(11-20) 2H-NbLiS2 surface, film thickness 8.3 Å by DFT-PBEsol → mean distance to the closest neighbouring atom 2.432 Å, vertical distance between the film's topmost and bottommost nuclei 6.884 Å, minimum nearest-neighbour distance 2.367 Å
Mo2SBr2 (No. 63), neutral Mo_i center, 30-atom supercell, referenced to the pure elements by DFT (LDA) (remark: doubtful: it includes the strain energy of another functional's geometry) → ΔEf 3.23 eV
GaInPAs (No. 8), Hf_In center (next to 3 As and 1 P), Hf doping level: 12.5% by DFT-PBEsol (remark: doubtful: the moment doesn't fit the electron count, so bands are partly filled on this k-mesh) → total spin magnetic moment of the cell 0.778 μB, largest local magnetic moment (spin contribution) 0.198 μB
(001) tantalum diantimonide surface (No. 12), film thickness 14.3 Å by DFT-PBEsol → theoretical band gap Eg 0.00 eV [measured: bulk TaSb2 (C2/m): band gap = 0 eV (a metal, no gap)]
Tl3ClBr2 (No. 187), neutral H_i center, (0001) biaxial strain ε = -2.4% (indexed on the ordered crystal's axes), 24 atoms per cell by DFT-PBE (remark: doubtful: the moment doesn't fit the electron count, so bands are partly filled on this k-mesh) → total spin magnetic moment of the cell 0.889 μB, largest local magnetic moment (spin contribution) 0.100 μB
CuSnO2 (P4mm), sheet, 4 layers by r2SCAN+D3(BJ) (remark: doubtful) → electron work function 5.24 eV
3C-aluminium nitride by HSE06@PBE → theoretical band gap Eg 4.59 eV [measured: band gap = 5.34 eV (zincblende)]
CoRuSi4 (Pmmn) by DFT (LDA) (remark: doubtful: it includes the strain energy of another functional's geometry) → E_form -0.45 eV per atom